Calculated properties

At the r2SCAN+rVV10 level, Hg3CrO6 [R3m] (no spin) shows a calculated minimum direct band gap of 1.87 eV.
According to HSE06+D3, HgPbSeS [P3m1] has a calculated minimum direct band gap of 1.54 eV and a decomposition energy ΔE_d (compound minus competing phases) of 42 meV atom⁻¹.
At the hybrid DFT (HSE06) level, PbBi2O4 [I4/mmm] shows a calculated minimum direct band gap of 0.86 eV.
At the hybrid DFT (HSE06) level, WAg₂Se₄ [I-42m] shows a calculated minimum direct band gap of 1.95 eV.
At the DFT (r2SCAN) level, CdAgAsO₄ [Fdd2] shows a calculated minimum direct band gap of 1.10 eV.
At the hybrid DFT (HSE06) level, BaLiCl₃ [R-3c] shows a calculated minimum direct band gap of 6.32 eV.
At the hybrid DFT (HSE06) level, CdPb₃I₈ [R-3m] shows a calculated minimum direct band gap of 2.92 eV.
At the hybrid DFT (HSE06) level, BiSbSe2S [P3m1] shows a calculated minimum direct band gap of 1.03 eV.
At the r2SCAN+rVV10 level, HgBi₂PbTe₄ [P3m1] shows a calculated minimum direct band gap of 0.28 eV.
According to hybrid DFT (HSE06), Ti₂Tl₂O₅ [C2/m] has a calculated minimum direct band gap of 3.34 eV.
At the hybrid DFT (HSE06) level, SrCd2Cl6 [P-31m] shows a calculated minimum direct band gap of 5.54 eV.
At the hybrid DFT (HSE06) level, K₂HfAs₂O₈ [P-3] shows a calculated minimum direct band gap of 6.19 eV and a calculated E_g^SOC of 6.12 eV.
At the hybrid DFT (HSE06) level, BiCuW2O8 [P-1] shows a calculated minimum direct band gap of 2.61 eV, a ρ of 7.88 g cm⁻³ and a decomposition energy ΔE_d (compound minus competing phases) of 17 meV atom⁻¹. Measurements on BiCuW2O8 (P-1) find a smallest direct gap of 1.97 eV (triclinic, powder, steady-state photoluminescence).
At the hybrid DFT (HSE06) level, SnCaNa₂Te₄ [I-42m] shows a calculated minimum direct band gap of 1.21 eV.
According to hybrid DFT (HSE06), SnCl₂F₂ [Immm] has a calculated minimum direct band gap of 3.40 eV.
At the r2SCAN+rVV10 level, CaCs₂SiTe₄ [I-42m] shows a calculated minimum direct band gap of 1.99 eV.
At the DFT (r2SCAN) level, NbBO₄ [I4₁/a] shows a calculated minimum direct band gap of 3.01 eV.
At the hybrid DFT (HSE06) level, InBr [Fm-3m] shows a calculated minimum direct band gap of 1.64 eV. In the lab, InBr (Cmcm) shows a smallest direct gap of 2.33 eV (2 K, polarised reflection).
At the hybrid DFT (HSE06) level, Li₂B₂S₅ [Cmcm] shows a calculated minimum direct band gap of 3.52 eV.
At the hybrid DFT (HSE06) level, CsAlSiO4 [F-43m] shows a calculated minimum direct band gap of 6.54 eV, a ρ of 3.57 g cm⁻³ and a decomposition energy ΔE_d (compound minus competing phases) of 45 meV atom⁻¹.
According to hybrid DFT (HSE06), Ga5GeP3S [C2221] has a calculated minimum direct band gap of 2.02 eV.
At the hybrid DFT (HSE06) level, PbBiO2I [Cmcm] shows a calculated minimum direct band gap of 3.39 eV, a ρ of 8.36 g cm⁻³ and a decomposition energy ΔE_d (compound minus competing phases) of -44 meV atom⁻¹.
At the hybrid DFT (HSE06) level, InCsGeTe₄ [P2] shows a calculated minimum direct band gap of 1.16 eV.
At the hybrid DFT (HSE06) level, cinnabar-type HgTe shows a calculated minimum direct band gap of 1.42 eV. Experimentally, HgTe (F-43m) has a band gap of 0.0 eV (300 K).